Computed values

vdW-DF2 run on Cd2SeTe (R3m), +3% biaxial strain in the (0001) plane finished: cell volume per atom = 37.6 Å3/atom
SevenNet-0 (machine-learned potential) run on PbSO4 (lead(II) sulfate) (Pmn2_1, No. 31) finished: cell volume per atom = 15.7 Å3/atom
r2SCAN+D3(BJ) run on AgAlO2 (silver aluminum oxide) (I4mm, No. 107), at 8 GPa finished: cell volume per atom = 12.7 Å3/atom [measured: AgAlO2 (P63/mmc) at ambient pressure: volume = 11.09 Å³/atom (diffraction)]
rev-vdW-DF2 run on WS2 (Pa-3) finished: cell volume per atom = 17.1 Å3/atom [measured: WS2 (R3m): volume = 17.74 Å³/atom (diffraction)]
rev-vdW-DF2 run on PbTiCSe (R3m), -1.5% biaxial strain in the (0001) plane finished: cell volume per atom = 24.1 Å3/atom
TPSS run on MoW2N3 (P-62c, No. 190), +2% biaxial strain in the (11-20) plane finished: cell volume per atom = 10.5 Å3/atom
GFN1-xTB (tight binding) run on HfSi2N4 (Imma, No. 74) finished: cell volume per atom = 9.9 Å3/atom
SevenNet-l3i5 (machine-learned potential) run on ilmenite-type magnesium metastannate finished: cell volume per atom = 11.7 Å3/atom
MACE-MPA-0 (machine-learned potential) run on MnNbSi2 (P2_1, No. 4), -0.8% uniaxial strain along [010] finished: cell volume per atom = 14.3 Å3/atom
DFT (PBE) run on TiBiMn2O6 (R3, No. 146) finished: cell volume per atom = 12.0 Å3/atom
DFT-LDA run on wurtzite cadmium sulphide (P6_3mc, No. 186), +0.8% biaxial strain in the (0001) plane finished: cell volume per atom = 23.9 Å3/atom [measured: unstrained CdS (P63mc): volume = 25.12 Å³/atom (diffraction)]
DFT (PBE) run on Mo2Mn2Ni4P3 (Pmmn, No. 59) finished: cell volume per atom = 12.0 Å3/atom